Benchmark for DyTaO4 (P2/c)

Electronic dielectric constant: calculated: r²SCAN shifted to the HSE06 gap 4.16; r²SCAN0 3.95 | experiment: 4.66 (M'-type fergusonite, P2/a, ceramic, 300 K, infrared reflectivity fit)
Static dielectric constant: calculated: r²SCAN0 14.6 | experiment: 19.9 (M'-type fergusonite, P2/a, ceramic, 300 K, infrared reflectivity fit)
Volume: calculated: PET-OMat-S (machine-learned potential) 12.57 Å³/atom; HSE06 12.24 Å³/atom; PBE 12.69 Å³/atom; CHGNet 0.3.0 (machine-learned potential) 12.6 Å³/atom; r²SCAN0 12.05 Å³/atom; r2SCAN 12.2 Å³/atom | experiment: 12.36 Å³/atom (diffraction)